DFT results

## TiPt2 [Cmcm]
MACE-MPA-0 (machine-learned potential) results
remark: without LO-TO splitting
highest Γ-point phonon frequency: 242 cm⁻¹

## Rb2SeCl4IBr [No. 107]
r²SCAN+D3(BJ)-ATM results
mean clamped-ion dielectric constant: 3.837
directionally averaged long-wavelength refractive index: 1.959
n_e − n_o: 0.226

## ordered Ca3Si0.5Ge0.5O [No. 44]
r²SCAN0 results
computed energy gap: 1.28 eV
observed: Ca3Si0.5Ge0.5O (alloy, Pnma): band gap = 0.84 eV (diffuse reflectance)

## PtS2Cl2 [No. 12]
vdW-DF-cx results
average volume per atom: 20.5 Å³/atom

## GaSeF [No. 12]
DD-RSH-CAM results
computed minimum direct band gap: 3.981 eV

## VO2 [No. 58], on the lattice of MnO2
HSE12s results
maximum site-projected spin moment: 0.870 Bohr magnetons

## BaPtF [No. 166]
r²SCAN results
E_form: -2.48 eV atom⁻¹

## HfAl2Mn3 [No. 123]
DFT-LDA results
computed energy gap: 0.00 eV

## La2InSbTe6 [No. 8]
HSE06+D3(BJ) results
computed minimum direct band gap: 1.138 eV

## ZrAuGa [No. 216], +0.75% uniaxial strain along [001]
r²SCAN+rVV10 results
average volume per atom: 20.4 Å³/atom

## NbPt3S6Se2 [P3m1]
rVV10 results
E_form: -0.58 eV atom⁻¹

## SnPbSi2S6 [No. 149]
rVV10 results
elastic stiffness constant C33: 34.97 GPa
elastic stiffness constant C44: 0.88 GPa
Poisson's ratio (Hill): 0.356

## Sc3Ir3Rh3Al2Ga [No. 44]
MACE-MPA-0 (machine-learned potential) results
shear sound speed (polycrystalline): 2.787 km/s
Debye temperature Θ_D from the average sound velocity: 374.9 K

## ordered Sc0.25In0.5Al0.25N [No. 65]
SevenNet-0 (machine-learned potential) results
E_form: -0.54 eV atom⁻¹

## SnSi7 [P-4m2], -1.2% biaxial strain in the (001) plane
r²SCAN results
out-of-plane strain normal to (001): 0.901 %

## ZnGePAs [No. 160]
HSE results
lowest optical phonon frequency at Γ (imaginary shown as negative): 70.46 cm⁻¹

## YCrSi [No. 129]
optB88-vdW results
remark: not the ground state; doubtful
density of states within about 0.2 eV of the Fermi energy: 1.231 states/eV per atom

## ordered Hg0.4Zn0.6Se0.4Te0.6 [No. 160]
PET-MAD-S 1.6 (machine-learned potential) results
lowest optical phonon frequency at Γ (imaginary shown as negative): 19.73 cm⁻¹
mean κ_lat (T = 300 K): 1.228 W/m·K
300 K lattice thermal conductivity (LTC) transverse to the c axis: 1.514 W/m·K
directionally averaged lattice thermal conductivity at 300 K without isotope scattering: 1.243 W/m·K

## AuCl [No. 141], +3% biaxial strain in the (001) plane
GGA-PBEsol results
remark: without LO-TO splitting
highest Γ-point phonon frequency: 340 cm⁻¹

## ordered Al0.5In0.5N [No. 115], +3% uniaxial strain along [100], other dimensions held
GGA-PBEsol results
strain-induced change in total energy: 10.18 meV per atom
σ (uniaxial, tension positive): 8.499 GPa

## Sc2InN3 [Immm], at 15 GPa
HSE results
computed energy gap: 2.21 eV

## Pb5Sn3 [No. 160]
AM05 results
computed energy gap: 0.00 eV

## LuIn2Al [P4/mmm]
vdW-DF2 results
average volume per atom: 24.7 Å³/atom

## chalcopyrite ZnSnSb2, +3.6% biaxial strain in the (001) plane
GGA-PBEsol results
remark: without LO-TO splitting
highest Γ-point phonon frequency: 187 cm⁻¹